{"formula": "rock-salt lithium chloride", "xc": "DFT-PBE", "volume [Å³ per atom]": 17.1, "experiment": "volume 17.00 Å³/atom (diffraction)"}
{"formula": "rhombohedral Al2ScInN4", "sg": "R-3m", "xc": "PET-MAD-S 1.6 (machine-learned potential)", "volume [Å³ per atom]": 10.1}
{"formula": "germanium (Ge)", "case": "under an applied pressure of 0.5 GPa", "xc": "PET-MAD-S 1.6 (machine-learned potential)", "volume [Å³ per atom]": 22.8, "experiment": "Ge (Fd-3m) at ambient pressure: volume 22.64 Å³/atom (298 K, diffraction)"}
{"formula": "In2BPAs2", "sg": "I-4m2", "xc": "SevenNet-0 (machine-learned potential)", "volume [Å³ per atom]": 22.1}